Calculated properties

crystal  space group  case  theory  remark  magnetic moment [μB per atom]  measured
AlAg2Co  P3m1, no. 156  external pressure of 15 GPa  GGA-PBE  -  0.2  -
EuY3Pd4Ge4  Pmmn  -  PBE+U  -  0.6  -
Mo3Ru3Co  R3m  +3% biaxial strain in the (0001) plane  GGA-PBEsol  -  0.1  -
Ru2FeSn  Fm-3m  +2.4% biaxial strain in the (001) plane  LAK  -  1.1  unstrained Ru2FeSn (Heusler, Fm-3m): saturation moment per atom 0.825 μB (77 K, in a field of 7 kOe)
fct PtFe  -  -  LAK  -  1.8  net moment 1.7 μB/atom
Cs2MnNiI6  P-3m1  -2.4% uniaxial strain along [1-100]  GGA-PBE  -  0.3  -
PbGaCo3Mn3  P4mm, no. 99  -  GGA-PBEsol  doubtful  1.5  -
Tl2Ni3CrSe4  P-4m2, no. 115  [001] axis strained uniaxially by +0.5%  GGA-PBE  -  0.2  -
MnBaSb2  I4/mmm, no. 139  external pressure of 1.5 GPa  DFT-LDA  -  0.0  -
V2Te3  R-3  +2% biaxial strain in the (0001) plane  DFT-LDA  -  0.8  -
Rb2LiVO4  Cmc21  -  r²SCAN  -  0.0  -
VFe2Co  P4/mmm  -  GGA-PBE  doubtful  1.1  -
Co3NiCu4  C2  -1% biaxial strain in the (100) plane  GGA-PBEsol  -  0.6  -
MnFe2Ni9  P4/mmm  +1% biaxial strain in the (001) plane  WC  -  1.2  -
In15Co7Ti4Hf4  Imm2, no. 44  -  GGA-PBE  -  0.0  -
FeZrCaSrO6  F-43m, no. 216  -  MS2  -  0.2  -
crednerite MnCuO2  -  uniaxially strained by +1.5% along [010], zero transverse strain  GGA-PBEsol  -  1.0  -
VZrHfTe6  P3m1, no. 156  [1-100] axis strained uniaxially by +1.5%  PBE+D3(BJ)  -  0.1  -
SnMnCaO4  Imma, no. 74  -  DFT-LDA  -  0.7  -
ZnCo5O8  F-43m, no. 216  -  PBE+U  -  0.2  -
TaNb2VO8  Pm, no. 6  sheared by +2.25% between the [010] and [100] axes  WC  -  0.2  -
CoNiY2O6  P-6m2, no. 187  -  GGA-PBE  not the ground state  0.2  -
L10 FeNi  P4/mmm, no. 123  (001) biaxial strain, ε∥ = +1%, ε⊥ = 0  GGA-PBE  -  1.6  unstrained Fe0.5Ni0.5 (alloy, Fm-3m): saturation moment per atom 1.56 μB (single crystal, 300 K, disordered, volume magnetization)
CuCoTe3  C2/m, no. 12  -  rev-vdW-DF2  -  0.1  -
Co2K2Cs4O5  C2/m, no. 12  -  r²SCAN  -  0.0  -
RuHfCa2O6  P4/mmm, no. 123  constrained to the Sr2HfRuO6 lattice  GGA-PBEsol  doubtful  0.2  -
CrFe3O6  R3  +2% biaxial strain in the (0001) plane  r²SCAN  -  0.2  -
GeCrTe3  R-3, no. 148  (0001) biaxial strain, ε∥ = +2%, ε⊥ = 0  DFT-LDA  -  0.6  unstrained GeCrTe3 (layered van der Waals honeycomb, R-3): saturation moment per atom 0.6 μB (single crystal, 2 K, isothermal magnetization)
CrSBr  -  sheet, +2.4% uniaxial strain in its plane, at right angles to a shortest lattice vector  r²SCAN  -  1.0  -
Sr2Mn2O5  Pbam  spins ferromagnetic  PBEsol+U  -  0.9  -
FeLiS2  P-3m1, no. 164  -  SCAN  -  0.3  -
CoCl2  -  two-dimensional structure, +3.6% in-plane biaxial strain  RPBE  -  1.0  -